First-principles data

Sc₂RuAg₂ [#139] / r²SCAN (remark: without LO-TO splitting) / ω_max(Γ): 300 1/cm
Au₃Hg₂ [#139] / HSE (remark: without LO-TO splitting) / ω_max(Γ): 116 1/cm
ZnAl₂O₄ [#63] / GGA-PBEsol (remark: without LO-TO splitting) / ω_max(Γ): 737 1/cm [observed: ZnAl2O4 (Fd-3m): highest zone-centre phonon 758 cm⁻¹ (single crystal, Raman)]
AuSn₂ [#58], ε_biax = +4.5% in the (010) plane / GGA-PBEsol (remark: without LO-TO splitting) / ω_max(Γ): 160 1/cm
two-layer pseudowollastonite (CaSiO₃), +2.4% [001] uniaxial strain / r²SCAN (remark: without LO-TO splitting) / ω_max(Γ): 1161 1/cm
HfSi₂O₆ [#8], keeping the HfTi₂O₆ lattice / r²SCAN (remark: without LO-TO splitting) / ω_max(Γ): 738 1/cm
SrZn2O3 [Immm] / GGA-PBEsol (remark: without LO-TO splitting) / ω_max(Γ): 580 1/cm
LuAlSi2 [P-3m1] / SevenNet-l3i5 (machine-learned potential) (remark: without LO-TO splitting) / ω_max(Γ): 309 1/cm
α-Sr₂VO₄ [#139] / PET-OMat-S (machine-learned potential) (remark: without LO-TO splitting) / ω_max(Γ): 581 1/cm [observed: highest zone-centre phonon 605 cm⁻¹ (polycrystal, 280 K, Lorentz fit to infrared reflectivity)]
Hf₆NiSb₂ [#189] / PET-OMat-S (machine-learned potential) (remark: without LO-TO splitting) / ω_max(Γ): 207 1/cm
La₂NiCu [#38], keeping the La₂PdCu lattice / GGA-PBEsol (remark: without LO-TO splitting) / ω_max(Γ): 134 1/cm
NiAg₅ [#65] / PET-OMat-S (machine-learned potential) (remark: without LO-TO splitting) / ω_max(Γ): 176 1/cm
Fr₂ZnF₅ [#123] / GGA-PBEsol (remark: without LO-TO splitting) / ω_max(Γ): 452 1/cm
PdPt₅Cu₂ [#139] / PET-OMat-S (machine-learned potential) (remark: without LO-TO splitting) / ω_max(Γ): 228 1/cm
C₅H₃ClN₂O₂ [#1], 4 GPa / rVV10 (remark: without LO-TO splitting) / ω_max(Γ): 3174 1/cm
CsNa₂Bi [#59] / HSE (remark: without LO-TO splitting) / ω_max(Γ): 181 1/cm
IrAl₂ [#71] / GGA-PBEsol (remark: without LO-TO splitting) / ω_max(Γ): 445 1/cm
ZrTiHfN3 [Imm2] / GGA-PBEsol (remark: without LO-TO splitting) / ω_max(Γ): 580 1/cm
BP [#187], -1% [11̄00] uniaxial strain / GFN1-xTB (tight binding) (remark: without LO-TO splitting) / ω_max(Γ): 941 1/cm [observed: unstrained BP (zinc blende, F-43m): highest zone-centre phonon 794 cm⁻¹ (300 K, Raman scattering)]
Ga₂SiTe [#122], +1% [001] uniaxial strain / GGA-PBEsol (remark: without LO-TO splitting) / ω_max(Γ): 400 1/cm
Ag₃SbO₄ [#218], +2% [110] uniaxial strain / PET-OMat-S (machine-learned potential) (remark: without LO-TO splitting) / ω_max(Γ): 647 1/cm
Hg₆S₂Se₃Te [#156] / r²SCAN (remark: without LO-TO splitting) / ω_max(Γ): 257 1/cm
Nb3Cr [Immm] / r²SCAN (remark: without LO-TO splitting) / ω_max(Γ): 251 1/cm
Cs₃F₂Br [#164], ε_biax = -3% in the (101̄0) plane / GGA-PBEsol (remark: without LO-TO splitting) / ω_max(Γ): 201 1/cm
Al4AsP3 [P3m1] / GGA-PBEsol (remark: without LO-TO splitting) / ω_max(Γ): 451 1/cm
InFeB₂O₆ [#148], -1% [112̄0] uniaxial strain / MACE-MPA-0 (machine-learned potential) (remark: not the ground state; without LO-TO splitting) / ω_max(Γ): 1145 1/cm
WPt₅ [#189], 3 GPa / HSE (remark: without LO-TO splitting) / ω_max(Γ): 193 1/cm
VCo₃Al₂ [#123], keeping the VCo₃Ga₂ lattice / HSE (remark: without LO-TO splitting) / ω_max(Γ): 378 1/cm
CsRb₂Ir₃Se₆ [#8], keeping the CsRb₂Ir₃S₆ lattice / HSE (remark: without LO-TO splitting) / ω_max(Γ): 266 1/cm
Ta₂V₂WMo [#99] / GGA-PBEsol (remark: without LO-TO splitting) / ω_max(Γ): 288 1/cm
ScRhNiZn [#216] / GGA-PBEsol (remark: without LO-TO splitting) / ω_max(Γ): 256 1/cm
NbPt₃ [#221], keeping the NbCo₃ lattice / MACE-MPA-0 (machine-learned potential) (remark: without LO-TO splitting) / ω_max(Γ): 322 1/cm